When MoS2 (R-3m) is calculated with rVV10, the average volume per atom is 18 Å³/atom. When MoS2 (R3m) is measured, the volume is 17.61 Å³/atom (diffraction). When C6H20Cl2N2O10 (No. 15) (at a pressure of 3 GPa) is calculated with HSE06+D3(BJ), the theoretical band gap E_g is 8.0 eV. We ran r2SCAN on Cs2LiYI6 (No. 225) (uniaxially strained by -1% along [110]) (remark: doubtful) and found that its harmonic average of the effective mass of holes over crystal directions is 0.921 m_0. We ran HSE06 on magnesium tetraboride (No. 62) ((001) in-plane biaxial strain of +3.6%) and found that its average volume per atom is 9 Å³/atom. Experimentally, unstrained MgB4 (Pnma) has a volume of 9.04 Å³/atom (diffraction). When Ag3AsSe3 (No. 161) ((0001) in-plane biaxial strain of -1.5%) is calculated with HSE06@PBE, the theoretical smallest direct gap is 1.794 eV. We ran r2SCAN on TaMnPtRh (No. 119) and found that its ΔE_f is -0.6 eV atom⁻¹. When Pd2PtC2 (No. 5) (keeping the Pd2PtB2 lattice) is calculated with mBEEF, the mean density of states in a window of roughly ±0.2 eV centred on E_F is 0.384 states/eV per atom. When C6H4S4 (No. 14) (at a pressure of 6 GPa) is calculated with PET-MAD-S 1.6+D3(BJ) (machine-learned potential), the lowest Γ-point phonon frequency excluding acoustic modes (imaginary reported as negative) is -40.69 cm^-1. When alpha-pentatantalum trisilicide is calculated with PBEsol, the second-order elastic constant C33 is 371.2 GPa, the second-order elastic constant C44 is 98.81 GPa, the Poisson's ratio (Voigt–Reuss–Hill average) is 0.269, the longitudinal wave velocity of the polycrystalline aggregate is 5.429 km/s, the transverse elastic wave velocity in the polycrystal is 3.054 km/s and the Debye characteristic temperature from elastic data is 404.9 K. We ran r2SCAN on ZnLuAlTe4 (No. 82) and found that its average volume per atom is 35 Å³/atom. When CdHg4STe4 (No. 44) is calculated with optPBE-vdW, the average volume per atom is 35 Å³/atom. When wolframite-type magnesium wolframate (No. 13) is calculated with RS-DDH, the theoretical band gap E_g is 5.5 eV. As measured, it has a band gap of 4.06 eV (wolframite, monoclinic). We ran EAM (force field) on Au4Cu3 (No. 71) (remark: doubtful: it relaxed to a cell whose proportions differ from the given one's by over 8%; without LO-TO splitting) and found that its highest optical phonon frequency at Γ is 186 cm^-1. When BaEuAg2Cu2Ge4 (C222) is calculated with HSE06, the mean density of states in a window of roughly ±0.2 eV centred on E_F is 0.304 states/eV per atom, the degree of spin polarisation around E_F is 2.29 % and the maximum site-projected spin moment is 6.946 μ_B. When Mg2LuSbO6 (C2/m) is calculated with PBEsol, the electron band mass is 0.32 m_0. We ran LDA on Ca8Co (No. 225) and found that its ΔE_f is 0.0 eV atom⁻¹. We ran PBEsol on La4Al3Ga (No. 12) and found that its mean density of states in a window of roughly ±0.2 eV centred on E_F is 0.494 states/eV per atom, its arithmetic mean of the Voigt and Reuss shear moduli is 34.60 GPa, its Young's modulus E in the Hill approximation is 86.33 GPa, its Poisson's ratio (Voigt–Reuss–Hill average) is 0.247, its longitudinal wave velocity of the polycrystalline aggregate is 4.204 km/s and its transverse elastic wave velocity in the polycrystal is 2.436 km/s. We ran PBEsol+SOC on Y2Co4In3 (P-3m1) and found that its mean density of states in a window of roughly ±0.2 eV centred on E_F is 0.442 states/eV per atom, its maximum site-projected spin moment is 1.063 μ_B and its max. abs. orbital moment on a single atom is 0.063 μ_B. We ran PBEsol on YSc2AlC (No. 123) and found that its lowest Γ-point phonon frequency excluding acoustic modes (imaginary reported as negative) is 137.3 cm^-1. When hexagonal SrNiO3 (P63/mmc) (at 9 GPa) is calculated with evGW@r²SCAN, the theoretical smallest direct gap is 4.114 eV and the median of the energy distribution of optical transitions is 6.488 eV. When Zr6O3N (No. 146) is calculated with PBEsol, the average volume per atom is 14 Å³/atom. When Sr2SnSb2 (No. 36) is calculated with MACE-MPA-0 (machine-learned potential) (remark: without LO-TO splitting), the highest optical phonon frequency at Γ is 139 cm^-1. When TiSiGe (No. 38) ((010) in-plane biaxial strain of -0.75%) is calculated with PBEsol, the mean density of states in a window of roughly ±0.2 eV centred on E_F is 0.273 states/eV per atom, the E_strained − E_unstrained is 1.314 meV atom⁻¹ and the average in-plane stress (tensile positive) is -1.911 GPa. When CdO (Fm-3m) (-4.5% uniaxial strain along [001]) is calculated with PBEsol, the mean density of states in a window of roughly ±0.2 eV centred on E_F is 0.133 states/eV per atom, the E_strained − E_unstrained is 13.11 meV atom⁻¹ and the axial stress under uniaxial loading (tensile positive) is -7.581 GPa. We ran LDA on carbon dioxide-III (No. 64) (at a pressure of 0.5 GPa) and found that its theoretical smallest direct gap is 6.840 eV. We ran r2SCAN on Fe6AlSnC2 (P4/mmm) (P4/mmm order with 33% unlike pairs) and found that its theoretical band gap E_g is 0.0 eV. When Li3NiH6 (C2/m) is calculated with r2SCAN, the ΔE_f is -0.3 eV atom⁻¹. When Ta4VPd (No. 38) (uniaxially strained by +1% along [100]) is calculated with r2SCAN, the average volume per atom is 17 Å³/atom. We ran r2SCAN on Hg2Cd4S3Se3 (No. 156) and found that its electron band mass is 0.06 m_0. We ran HSE06 on W2B3 (No. 63) and found that its mean density of states in a window of roughly ±0.2 eV centred on E_F is 0.306 states/eV per atom. We ran r2SCAN on CaIn2Te4 (I422) (-4.5% biaxial strain in the (001) plane) and found that its average volume per atom is 32 Å³/atom. We ran r2SCAN on WNi4 (No. 87) (under biaxial strain of +3% in the (110) plane, other dimensions fixed) and found that its average nearest-neighbor distance is 2.551 Å, its shortest W–neighbor distance in the first coordination shell is 2.552 Å and its longest W bond length in the first coordination shell is 2.614 Å.